When WO3 (P-1) is measured, the band gap is 2.6 eV (δ (triclinic), before transition to ε phase near -40 C). triclinic WO3 was studied in r2SCAN+rVV10, where its calculated Eg^dir equals 2.27 eV. Within HSE, cubic Ca2SiS4 in Fd-3m is found to have a calculated Eg^dir of 1.74 eV. Within r2SCAN+rVV10, orthorhombic GeBr2 in Fdd2 is found to have a calculated Eg^dir of 2.87 eV. Within r²SCAN, Ba2PdO3 in Immm is found to have a calculated Eg^dir of 0.81 eV. InVO4-I was studied in HSE, where its calculated Eg^dir equals 4.68 eV and its calculated fundamental gap including spin–orbit effects equals 4.53 eV. Within HSE, triclinic Y3AgO6 in P-1 is found to have a calculated Eg^dir of 2.62 eV. In the lab, AgI (P63mc) shows a band gap of 2.8 eV. In the lab, AgI (phase not stated) shows a density of 5.68 g/cm³ (298 K). Within HSE06+D3, orthorhombic AgI in Pnma is found to have a calculated Eg^dir of 2.28 eV, a calculated fundamental gap including spin–orbit effects of 2.08 eV, a theoretical density of 6.80 g/cc and an energy above the convex hull of competing phases of 9 meV atom⁻¹. Within HSE, tetragonal CuAlI4 in P-42c is found to have a calculated Eg^dir of 3.88 eV, a calculated fundamental gap including spin–orbit effects of 3.66 eV, a theoretical density of 4.24 g/cc and an energy above the convex hull of competing phases of -23 meV atom⁻¹. Within HSE, rhombohedral K6PdAs2 in R-3m is found to have a calculated Eg^dir of 0.51 eV and a calculated fundamental gap including spin–orbit effects of 0.43 eV. rhombohedral CaCO3 in R3m was studied in HSE, where its calculated Eg^dir equals 6.45 eV. Within HSE, trigonal SnSbSe2I in P321 is found to have a calculated Eg^dir of 1.13 eV. Within HSE, orthorhombic AlRuO4 in Cmmm is found to have a calculated Eg^dir of 0.69 eV. triclinic La3GdW6O23F in P1 was studied in HSE, where its calculated Eg^dir equals 1.79 eV. monoclinic OsSbP in P21/c was studied in HSE, where its calculated Eg^dir equals 1.23 eV and its calculated fundamental gap including spin–orbit effects equals 0.98 eV. monoclinic NaLi4CuSb2 in Cc was studied in HSE, where its calculated Eg^dir equals 0.74 eV and its calculated fundamental gap including spin–orbit effects equals 0.40 eV. Within HSE, monoclinic BaCaAgIO6 in Pc is found to have a calculated Eg^dir of 2.71 eV, a calculated fundamental gap including spin–orbit effects of 2.69 eV, a theoretical density of 5.75 g/cc and an energy above the convex hull of competing phases of 40 meV atom⁻¹. Within HSE, orthorhombic HfAs2O7 in P212121 is found to have a calculated Eg^dir of 6.02 eV. monoclinic Mg2ZnTe3 in Cc was studied in HSE, where its calculated Eg^dir equals 2.93 eV. When SiC (cubic, F-43m) is measured, the smallest direct gap is 6.0 eV (300 K). When SiC (phase not stated) is measured, the density is 3.21 g/cm³ (pore-free). orthorhombic SiC in Pnnm was studied in HSEsol, where its calculated Eg^dir equals 3.70 eV, its theoretical density equals 3.23 g/cc and its energy above the convex hull of competing phases equals 42 meV atom⁻¹. orthorhombic Li2PbTeO6 in Pnn2 was studied in HSE, where its calculated Eg^dir equals 3.18 eV and its calculated fundamental gap including spin–orbit effects equals 3.17 eV. Within HSE, orthorhombic ZrTa2O7 in Pnna is found to have a calculated Eg^dir of 4.52 eV and a calculated fundamental gap including spin–orbit effects of 4.51 eV. monoclinic W2Re3O2N8H5 in Cm was studied in HSE, where its calculated Eg^dir equals 2.32 eV. Measurements on BaZrS3 (Pnma) find a band gap of 1.81 eV (distorted perovskite, ceramic, 300 K, photoluminescence) and a band gap of 1.73 eV (perovskite, direct, UV-Vis and photoluminescence). perovskite BaZrS3 in Pnma was studied in HSE, where its calculated Eg^dir equals 1.57 eV and its calculated fundamental gap including spin–orbit effects equals 1.56 eV. rhombohedral MgSi4C4O in R3m was studied in HSEsol, where its calculated Eg^dir equals 4.16 eV, its theoretical density equals 3.30 g/cc and its energy above the convex hull of competing phases equals 46 meV atom⁻¹.